Computed values

* CoNiB2 (cobalt nickel boride) (#38), at a pressure of 8 GPa: r2SCAN volume 8 Å³/atom
* Sr2Zn3Ge (R-3m): SevenNet-l3i5 (machine-learned potential) (remark: doubtful: it relaxed to a cell whose proportions differ from the given one's by over 8%) volume 23 Å³/atom
* tellurium disulfide (TeS2) (#164), biaxial ε_∥ = +3%, (0001) plane: rev-vdW-DF2 volume 25 Å³/atom
* NiWTe (nickel tungsten telluride) (#156): BEEF-vdW volume 18 Å³/atom
* TiAu3 (Pm-3m): LDA volume 17 Å³/atom
* Mg-In compound MgIn2 (#65): vdW-DF3-opt1 volume 24 Å³/atom
* V-Ir-Co compound VIrCo (#194): SevenNet-0 (machine-learned potential) volume 13 Å³/atom
* thallium(I) orthovanadate (Tl3VO4) (#44): MACE-MPA-0 (machine-learned potential) volume 22 Å³/atom
* Cs3NaMoWO8 (P3m1), +0.5% biaxial strain in the (0001) plane: vdW-DF3-opt1 volume 20 Å³/atom
* platinous sulfide (PtS) (#84), biaxial ε_∥ = -1.5%, (001) plane: r2SCAN volume 17 Å³/atom; vs measured: unstrained PtS (P42/mmc): volume 18.36 Å³/atom (diffraction)
* TiCoSi (titanium cobalt silicide) (#129), at a pressure of 10 GPa: SevenNet-l3i5 (machine-learned potential) volume 13 Å³/atom
* Pd-Au-In compound Pd2AuIn (#123): r2SCAN volume 17 Å³/atom